Computed values

Bi2InTaO7 (Imma); HSE06 hybrid DFT; computed band gap: 3.25 eV [measured: Bi2InTaO7 (Fd-3m): band gap 2.81 eV]
LuAgS2 (No. 62); HSE06 hybrid DFT; net moment: 0.00 μB per atom
CsTi3O6 (No. 71); r2SCAN meta-GGA (remark: the magnetic order is undecided); largest atomic moment: 0.26 μB; magnetisation: 0.08 T; size of the spin polarisation at Fermi level: 100 %; lead of parallel spins over the best other order: 0.0 meV per magnetic atom
Ca2Sn5Te8 (P4/mmm); r2SCAN meta-GGA; density: 5.67 g/cm³; energy above competing phases: 78 meV/atom; cohesive energy: 3.19 eV/atom; states at Fermi level: 0.55 per eV per atom
BiAlS2 (P2/c), (001) surface; r2SCAN meta-GGA; surface energy: 0.35 J/m²
Ca23TiW7PoO48 (P-1); r2SCANh; energy of formation: -2.98 eV per atom
HfTi2N3 (No. 15); r2SCAN meta-GGA; energy of formation: -1.90 eV per atom
CaY3ZnGaSe8 (No. 31); r2SCAN+rVV10; energy of formation: -1.73 eV per atom
Ta2O5 (No. 12); r2SCAN meta-GGA; bulk modulus: 215 GPa
Cs11LiPd6I12Cl24 (No. 1); HSEsol; energy of formation: -1.22 eV per atom
KTa14Si14N35 (No. 174); r2SCAN+rVV10 (remark: the magnetic order is undecided); net moment: 0.06 μB per atom
LiMgPt2 (110) (No. 225); r2SCAN meta-GGA; surface energy: 1.48 J/m²
CoRuAl2 (No. 225); r2SCAN meta-GGA; density: 7.17 g/cm³; energy above competing phases: -13 meV/atom; cohesive energy: 5.19 eV/atom; states at Fermi level: 0.28 per eV per atom
Ca3SbN (P63/mmc), (10-11) surface; r2SCAN meta-GGA; surface energy: 1.02 J/m²
BaPa2O6 (No. 162); r2SCAN meta-GGA; electronic permittivity by r2SCAN: 3.72
SrCo2Al9 (P6/mmm); r2SCAN meta-GGA; density: 3.58 g/cm³; energy above competing phases: -53 meV/atom; cohesive energy: 4.03 eV/atom; states at Fermi level: 0.13 per eV per atom [measured: density 3.49 g/cm³ (single crystal, measured density)]
C49 TiSi2 (Cmcm); r2SCAN meta-GGA; shear modulus: 116 GPa; Young's modulus: 270 GPa [measured: TiSi2 (C49, Cmcm): Young's modulus 142 GPa (film, wafer curvature); TiSi2 (Fddd): shear modulus 116.9 GPa (single crystal, Hill average of Nakamura's measured elastic constants)]
Y15Ge32 (P321); r2SCAN meta-GGA; volume: 22.0 Å³ per atom
SrLaSiO3N (Pnma); r2SCAN meta-GGA; energy of formation: -2.91 eV per atom
CdS (No. 12); r2SCAN+rVV10; density: 4.36 g/cm³; energy above competing phases: 73 meV/atom; cohesive energy: 2.92 eV/atom [measured: CdS (P63mc): cohesive energy 2.84 eV per atom (heats of formation); CdS (phase not stated): density 4.82 g/cm³ (single crystal, hexagonal, class 6mm)]
Mg18Ti6O23 (No. 47); r2SCAN meta-GGA; density: 4.03 g/cm³; energy above competing phases: 56 meV/atom; cohesive energy: 5.47 eV/atom
YAl3C3 (No. 194); r2SCAN, harmonic; lowest optical phonon at Γ (negative if imaginary) by r2SCAN: 31 cm⁻¹; highest phonon at Γ without the LO shift by r2SCAN: 852 cm⁻¹; lowest phonon among the waves that double the cell (negative if imaginary) by r2SCAN: -101 cm⁻¹; most imaginary phonon (negative, or 0 if there is none) by r2SCAN: -101 cm⁻¹; top of the phonon spectrum by r2SCAN: 861 cm⁻¹
Lu2CrO6 (C2/c), (110) surface, on: anion; r2SCAN meta-GGA; adsorption energy of H on an anion: -1.13 eV
Th7Sc3Pt7Au3Pb7Sn3 (No. 160); r2SCAN+rVV10; volume: 25.5 Å³ per atom
Bi5As11O23 (P1), neutral Bi vacancy, Bi-rich; r2SCAN+rVV10; defect formation energy: 1.56 eV
Ba4Mo3O10 (No. 139); r2SCAN+U; shear modulus: 58 GPa; Young's modulus: 152 GPa
PtTl2 (100) (No. 140); r2SCAN+rVV10; work function: 3.75 eV
NaSi19C18H15 (No. 1); derived from HSE06, and from the study of self-trapping (r2SCAN+rVV10, with the carrier's self-interaction removed), with any spin-orbit correction; computed band gap, with any spin-orbit shift, less the depth of the self-trapped hole's level: 1.27 eV
Li29MgZnO(CN2)15(NH2) (No. 1); derived from HSE06, and from the study of self-trapping (r2SCAN+rVV10, with the carrier's self-interaction removed), with any spin-orbit correction; computed band gap, with any spin-orbit shift, less the depth of the self-trapped hole's level: 3.35 eV
SbAsSeS2 (No. 14); r2SCAN+D4; volume: 26.2 Å³ per atom
CsGaO2 (No. 122); HSE06 hybrid DFT; computed least direct gap: 5.05 eV
LuCuS2 (No. 10); r2SCAN meta-GGA; volume: 19.6 Å³ per atom [measured: LuCuS2 (Pnma): volume 20.06 Å³/atom (diffraction)]